Computed values

| Compound | Symmetry | Case | Theory | Remark | Result | expt. |
|---|---|---|---|---|---|---|
| SnSi2 | P-3m1 | lattice fixed to that of GeSi2 | r²SCAN | - | mean density of states in a window of roughly ±0.2 eV centred on EF 0.213 states/eV per atom | - |
| Ti2TaCu3 | P3m1 | - | r²SCAN+SOC | - | mean density of states in a window of roughly ±0.2 eV centred on EF 0.947 states/eV per atom | - |
| ordered Hf0.5Ti0.5Se2 | Cmmm | under uniaxial strain of +3% in the [100] direction | LDA | - | mean density of states in a window of roughly ±0.2 eV centred on EF 0.155 states/eV per atom; energy difference ΔE with respect to the unstrained lattice 9.879 meV per atom; longitudinal stress in uniaxial tension (+) or compression (−) 4.492 GPa | - |
| CuAl2B6 | R-3m | - | GGA-PBE | - | mean density of states in a window of roughly ±0.2 eV centred on EF 0.163 states/eV per atom | - |
| La2Au2GeIn | P3m1 | - | GGA-PBEsol | - | mean density of states in a window of roughly ±0.2 eV centred on EF 0.669 states/eV per atom | - |
| VTe2 | - | sheet | r²SCAN | doubtful | mean density of states in a window of roughly ±0.2 eV centred on EF 0.600 states/eV per atom; spin polarisation of the electronic states near the Fermi level 74.54 % | - |
| HfPdTe2S2 | P2/m | - | AM05 | - | mean density of states in a window of roughly ±0.2 eV centred on EF 0.312 states/eV per atom | - |
| NiO | Fm-3m | -1.5% biaxial strain in the (001) plane | TPSS | not the ground state | mean density of states in a window of roughly ±0.2 eV centred on EF 0.298 states/eV per atom; ⟨vF⟩ 2.779 10⁵ m/s; spin polarisation of the electronic states near the Fermi level 11.88 %; highest spin moment of any atom 1.576 μ_B | unstrained NiO (rock salt, Fm-3m): ordered moment = 2 μB (for Ni) |
| YScSb4 | Amm2 | -2.4% biaxial strain in the (100) plane | GGA-PBE | - | mean density of states in a window of roughly ±0.2 eV centred on EF 0.581 states/eV per atom | - |
| tantalum ditelluride | - | atomically thin sheet | revPBE | - | mean density of states in a window of roughly ±0.2 eV centred on EF 0.967 states/eV per atom | - |
| HfZr2CN2 | I4mm | - | r²SCAN | - | mean density of states in a window of roughly ±0.2 eV centred on EF 0.250 states/eV per atom | - |
| TiPdZn2 | Fm-3m | under uniaxial strain of +0.8% in the [110] direction | AM05 | - | mean density of states in a window of roughly ±0.2 eV centred on EF 0.492 states/eV per atom; ⟨vF⟩ 3.157 10⁵ m/s; energy difference ΔE with respect to the unstrained lattice 0.352 meV per atom; longitudinal stress in uniaxial tension (+) or compression (−) 1.054 GPa | - |
| MoNi3 | Pmmn | lattice fixed to that of NbNi3 | LDA | - | mean density of states in a window of roughly ±0.2 eV centred on EF 0.852 states/eV per atom | - |
| Si4C3 | R-3m | - | AM05 | - | mean density of states in a window of roughly ±0.2 eV centred on EF 0.205 states/eV per atom | - |
| TaMo3C4 | Pm-3m | - | r²SCAN | - | mean density of states in a window of roughly ±0.2 eV centred on EF 0.517 states/eV per atom; VRH shear modulus G 183.8 GPa; Young's modulus (Voigt–Reuss–Hill average) 468.4 GPa; single-crystal elastic constant C11 684.6 GPa; single-crystal elastic constant C12 177.2 GPa; single-crystal elastic constant C44 147.8 GPa | - |
| Nb2CN | P3m1 | biaxially strained by +3% in the (0001) plane, cell otherwise fixed | GGA-PBEsol | - | mean density of states in a window of roughly ±0.2 eV centred on EF 0.710 states/eV per atom; average in-plane stress (σxx + σyy)/2 (tensile > 0) 11.08 GPa | - |
| HfZr2N3 | P-3m1 | +0.75% uniaxial strain along [0001] | GGA-PBE | - | mean density of states in a window of roughly ±0.2 eV centred on EF 0.318 states/eV per atom; energy difference ΔE with respect to the unstrained lattice 0.606 meV per atom; longitudinal stress in uniaxial tension (+) or compression (−) 2.294 GPa | - |
| MoTi2Al | Fm-3m | - | PW91 | - | mean density of states in a window of roughly ±0.2 eV centred on EF 0.708 states/eV per atom; ⟨vF⟩ 3.173 10⁵ m/s | - |
| NbRh | Pmma | - | r²SCAN | - | mean density of states in a window of roughly ±0.2 eV centred on EF 0.945 states/eV per atom; ⟨vF⟩ 4.200 10⁵ m/s | - |
| hexagonal hafnium diboride | - | under uniaxial strain of +0.8% in the [0001] direction | optB88-vdW | - | mean density of states in a window of roughly ±0.2 eV centred on EF 0.102 states/eV per atom; energy difference ΔE with respect to the unstrained lattice 0.754 meV per atom; longitudinal stress in uniaxial tension (+) or compression (−) 3.059 GPa | - |
| hexagonal tungsten carbide | P-6m2 | under an applied pressure of 10 GPa | GGA-PBEsol | - | mean density of states in a window of roughly ±0.2 eV centred on EF 0.145 states/eV per atom | - |
| LaCu2In | Fm-3m | -1.5% uniaxial strain along [111] | GGA-PBEsol | - | mean density of states in a window of roughly ±0.2 eV centred on EF 0.392 states/eV per atom; ⟨vF⟩ 5.274 10⁵ m/s; energy difference ΔE with respect to the unstrained lattice 1.040 meV per atom; longitudinal stress in uniaxial tension (+) or compression (−) -1.124 GPa | - |
| Pd2Au3Bi2Si3 | P2/m | - | GGA-PBEsol | - | mean density of states in a window of roughly ±0.2 eV centred on EF 0.320 states/eV per atom | - |
| SrAl2 | Fd-3m | on the lattice of CaAl2 | vdW-DF-cx | - | mean density of states in a window of roughly ±0.2 eV centred on EF 0.461 states/eV per atom | - |
| B1 titanium carbide | - | - | LDA | - | mean density of states in a window of roughly ±0.2 eV centred on EF 0.148 states/eV per atom; VRH shear modulus G 196.9 GPa; Young's modulus (Voigt–Reuss–Hill average) 478.5 GPa; single-crystal elastic constant C11 583.8 GPa; single-crystal elastic constant C12 127.7 GPa; single-crystal elastic constant C44 178.5 GPa | shear modulus = 182 GPa (isotropic average of measured elastic constants), Young's modulus = 451 GPa (NaCl type, 298 K), C11 = 500 GPa (cubic, single crystal, 298 K), C12 = 113 GPa, C44 = 178 GPa (single crystal, 298 K) |
| W2Si3C5 | R3m | under uniaxial strain of +2% in the [0001] direction | GGA-PBE | - | mean density of states in a window of roughly ±0.2 eV centred on EF 0.270 states/eV per atom | - |
| AuZn3B | P6/mmm | under an applied pressure of 6 GPa | GGA-PBE | - | mean density of states in a window of roughly ±0.2 eV centred on EF 0.176 states/eV per atom | - |
| NbCrRu2N4 | P3m1 | - | GGA-PBEsol | - | mean density of states in a window of roughly ±0.2 eV centred on EF 0.816 states/eV per atom; spin polarisation of the electronic states near the Fermi level 27.64 %; highest spin moment of any atom 1.571 μ_B | - |
| Ti3S2Se4 | P3m1 | - | LDA | - | mean density of states in a window of roughly ±0.2 eV centred on EF 0.295 states/eV per atom | - |
| VSeTe | - | atomically thin sheet | LDA | - | mean density of states in a window of roughly ±0.2 eV centred on EF 0.916 states/eV per atom; spin polarisation of the electronic states near the Fermi level -10.36 %; highest spin moment of any atom 0.388 μ_B | - |
| lutetium nickel borocarbide | I4/mmm | under an applied pressure of 2 GPa | GGA-PBEsol | - | mean density of states in a window of roughly ±0.2 eV centred on EF 0.488 states/eV per atom | - |
| MoAg | Cmmm | under uniaxial strain of -1% in the [001] direction | GGA-PBEsol | - | mean density of states in a window of roughly ±0.2 eV centred on EF 0.712 states/eV per atom; ⟨vF⟩ 5.617 10⁵ m/s; energy difference ΔE with respect to the unstrained lattice 1.042 meV per atom; longitudinal stress in uniaxial tension (+) or compression (−) -1.970 GPa | - |